Simulation summary

ZrVO4 in P2/c, No. 13 (temperature: 300) was studied in Boltzmann equation in the hybrid HSE06, where its mode-averaged relative phonon linewidth ⟨Γ/ω⟩ (HSE06 + BTE, 300 K) equals 1.90 % and its wave-like tunneling fraction of κ_L at 300 K from the Boltzmann transport equation with HSE06 equals 6.33 %. Ca4SbAsO in I4mm, No. 107 was studied in rev-vdW-DF2, where its ρ_calc equals 3.70 g/cm3 and its formation energy with respect to competing phases equals 3 meV per atom. 4H-zinc sulfide was studied in r²SCANh (remark: without LO-TO splitting), where its highest-frequency Γ mode without LO–TO splitting equals 345 cm-1. Measurements on ZnS (F-43m) find a highest zone-centre phonon of 277.5 cm⁻¹ (16 K, Raman scattering). orthorhombic InS in Pnnm was studied in r²SCAN+rVV10, where its atomic volume equals 23.7 Å^3/atom. When it is measured, the volume is 23.29 Å³/atom (diffraction). Within r2SCAN meta-GGA, Sc3NbPd12 in P4/mmm, No. 123 is found to have an electrical resistivity due to phonon scattering at 300 K in the direction of highest conductivity (r²SCAN plus any spin-orbit coupling correction) of 10.88 μΩ-cm. Within r²SCAN+U, with HSE06's ε∞, Mg3VO4 in Pm-3m is found to have a static dielectric constant ε_0 of 9.7. the (11-21) LaPd2Al3 surface in P6/mmm, No. 191 was studied in r2SCAN meta-GGA, where its work function Φ equals 3.86 eV. CsAu3Ga2 in Pnma, No. 62 was studied in r2SCAN meta-GGA, where its atomic volume equals 22.9 Å^3/atom. Experimentally, it has a volume of 22.58 Å³/atom (293 K, diffraction). Within r²SCAN+rVV10, from the Fermi surface, IrBi2 in Pnnm, No. 58 is found to have an average plasma frequency of 3.98 eV. Within r2SCAN meta-GGA, HoTiSi in P4/nmm, No. 129 is found to have a ρ_calc of 6.57 g/cm3, a formation energy with respect to competing phases of -36 meV per atom and a Fermi-level density of states of 0.41 per eV per atom. Within r2SCAN meta-GGA, the (10-10) Ta2AlC MAX phase surface is found to have a γ_surf of 2.25 J/m^2. Within r²SCAN+rVV10, scheelite-type sodium yttrium molybdate in I-4, No. 82 is found to have a ρ_calc of 4.82 g/cm3, a formation energy with respect to competing phases of -57 meV per atom and an energy of cohesion of 6.02 eV/atom. PuPtP in P6_3/mmc, No. 194 was studied in r2SCAN meta-GGA, where its total magnetic moment per atom equals 0.00 μ_B/atom. Within DFT (PBEsol), HoNiCu4 in P-6m2, No. 187 is found to have an atomic volume of 13.8 Å^3/atom. the (130) Ba2La2O5 surface in Pbam, No. 55 was studied in r2SCAN meta-GGA, where its γ_surf equals 0.72 J/m^2. M'-YTaO4 in P2/c was studied in MPB, on r²SCAN with the gap of HSE06, where its short-wavelength limit of anomalous group-velocity dispersion in a waveguide equals 544 nm. Within r²SCAN+rVV10, In2GeS in P-4m2, No. 115 is found to have a total magnetic moment per atom of 0.00 μ_B/atom. Within r²SCAN with the gap of HSE06, with independent particles, Mg3MoO6 in R3 is found to have a max. principal optical refractive index extrapolated to zero photon energy of 2.12 and a single-oscillator energy E_0 of 6.9 eV. orthorhombic silver indium sulfide was studied in HSE06 hybrid DFT, where its κ_L along the highest-κ_L direction (BTE, HSE06, 300 K) equals 1.64 W/(m·K). Within HSE06 hybrid DFT, InSbS in C2/m, No. 12 is found to have a calculated min. direct gap of 1.89 eV. Within r2SCAN meta-GGA, ThTa2O7 in C2/m, No. 12 is found to have a formation energy of -3.44 eV/atom. Within r2SCAN meta-GGA, the (111) La2B3C2 surface in Cmmm, No. 65 is found to have a γ_surf of 0.97 J/m^2. Within r2SCAN meta-GGA, Zn2Ge3O8 in C2/m, No. 12 is found to have a shear modulus G of 63 GPa and a modulus of elasticity in tension of 167 GPa. Within DFT-LDA, IrBi3 in Pnma, No. 62 is found to have a formation energy of 0.00 eV/atom.